With PBE, we obtain for Mn2Fe2N in P4/mmm an atomic volume of 11 Å^3/atom.
With r²SCAN+rVV10, we obtain for Li2Zn5 in P6/mmm an atomic volume of 15 Å^3/atom.
Calculations on LiCaN in F-43m with r²SCAN+rVV10 yield an atomic volume of 14 Å^3/atom.
Calculations on PdZrCl6 in P-1 with HSE06+D3 yield an atomic volume of 24 Å^3/atom.
With r2SCAN, we obtain for CaPdC3 in P6/mmm an atomic volume of 14 Å^3/atom.
With r2SCAN, we obtain for LuPd2Cd in P4/mmm an atomic volume of 18 Å^3/atom.
With r²SCAN+rVV10, we obtain for SrAg2Se2 in P-3m1 an atomic volume of 24 Å^3/atom.
Calculations on ScPt3H in Pm-3m with r2SCAN yield an atomic volume of 13 Å^3/atom.
Calculations on NaSrMoN3 in Cc with BEEF-vdW yield an atomic volume of 18 Å^3/atom.
Calculations on BaAcSb in I4/mmm with r²SCAN+rVV10 yield an atomic volume of 41 Å^3/atom.
Calculations on Hg2Zn3(CN)4Cl2 in C222 with r²SCAN+rVV10 yield an atomic volume of 29 Å^3/atom.
With r²SCAN+D4, we obtain for RhGa3 in P4_2/mnm an atomic volume of 17 Å^3/atom. Measurements on RhGa3 (Cmc21) find a volume of 15.56 Å³/atom (diffraction).
With r²SCAN+rVV10, we obtain for ScTeCl in C2/m an atomic volume of 28 Å^3/atom.
With r²SCAN+rVV10, we obtain for La3Te2S2 in I2_13 an atomic volume of 28 Å^3/atom.
With r²SCAN+rVV10, we obtain for plumbous bromide in P-62m an atomic volume of 29 Å^3/atom. Experiment gives PbBr2 (Pnma) a volume of 30.32 Å³/atom (diffraction).
Calculations on Ca3Al2N4 in P2_1/c with r2SCAN yield an atomic volume of 14 Å^3/atom. In the lab, it shows a volume of 13.71 Å³/atom (293 K, diffraction).
With vdW-DF-cx, we obtain for Nb2CSb2 in R-3m an atomic volume of 19 Å^3/atom.
With r²SCAN+rVV10, we obtain for SrPbS2 in P4/mmm an atomic volume of 27 Å^3/atom.
With r²SCAN+rVV10, we obtain for ZrOSCl6 in P-1 an atomic volume of 25 Å^3/atom.
Calculations on KCuZrSe3 in Cmcm with r²SCAN+rVV10 yield an atomic volume of 24 Å^3/atom.
Calculations on CsGeBrCl2 in Pna2_1 with r2SCAN yield an atomic volume of 35 Å^3/atom.
With r2SCAN, we obtain for ScTa4C5 in I4/m an atomic volume of 11 Å^3/atom.
Calculations on Zr3O in P6_322 with r2SCAN yield an atomic volume of 18 Å^3/atom. As measured, Zr3O (R-3c) has a volume of 17.83 Å³/atom (diffraction).
Calculations on elemental iodine in I4/mmm (no spin) with r²SCAN+D4 yield an atomic volume of 39 Å^3/atom. Measurements on I (Cmce) find a volume of 42.63 Å³/atom (diffraction).
With r2SCAN, we obtain for FeGeSe2 in Aem2 an atomic volume of 24 Å^3/atom.
With r2SCAN, we obtain for La2Cu in I4/mcm an atomic volume of 29 Å^3/atom.
With r²SCAN+rVV10, we obtain for potassium tetraiodopalladate(II) in P4/mmm an atomic volume of 41 Å^3/atom.
Calculations on HfZrN2Se in P-6m2 with r2SCAN yield an atomic volume of 15 Å^3/atom.
With r2SCAN, we obtain for LaRu2IrSi2 in Cmmm an atomic volume of 17 Å^3/atom.
Calculations on BaInSn3 in I4mm with r2SCAN yield an atomic volume of 32 Å^3/atom.
Calculations on Li10Ti2Si3O15 in Cmc2_1 with r2SCAN yield an atomic volume of 10 Å^3/atom.
With r²SCAN+rVV10, we obtain for CaLaOs4Si4 in P4/mmm an atomic volume of 17 Å^3/atom.